First-principles data

Task: estimate the PET-OMat-S (machine-learned potential) result for V7Fe6 (R-3m).
Answer: E_f -0.12 eV per atom

In the lab, Nb (Im-3m) shows a volume of 18.07 Å³/atom (diffraction).
Task: estimate the PBEsol result for body-centered cubic columbium.
Answer: volume 17.5 Å³/atom

Q: What does PBEsol give for HgSiCS (P3m1, no. 156)?
A: The lowest optical-branch frequency at the BZ center (negative for an imaginary mode) is 40.81 cm-1.

Task: estimate the SevenNet-l3i5 (machine-learned potential) result for ordered Cd0.5Mg0.5Al2O4 (F-43m, no. 216).
Answer: bulk modulus B0 183 GPa

Task: estimate the PBEsol result for PbSn4SeTe4 (I4/mmm, no. 139) (+2% biaxial strain in the (001) plane, other dimensions held).
Answer: average distance from each atom to its closest neighbor 3.097 Å, shortest Se–neighbor distance in the first coordination shell 2.998 Å and longest Se bond length in the first coordination shell 3.187 Å

Task: estimate the PBE result for ScPb2TaO6 (Amm2, no. 38) (-1% biaxial strain in the (001) plane).
Answer: longest Pb bond length in the first coordination shell 2.469 Å and strain perpendicular to the (001) plane 0.779 %

Task: estimate the r2SCAN result for SnSi2 (Imma, no. 74) (on the lattice of GeSi2).
Answer: N(E) within ~0.2 eV of EF 0.094 states/eV per atom

Q: What does MACE-MPA-0 (machine-learned potential) give for PbZnTe2 (R3m, no. 160)?
A: The E_f is -0.33 eV per atom.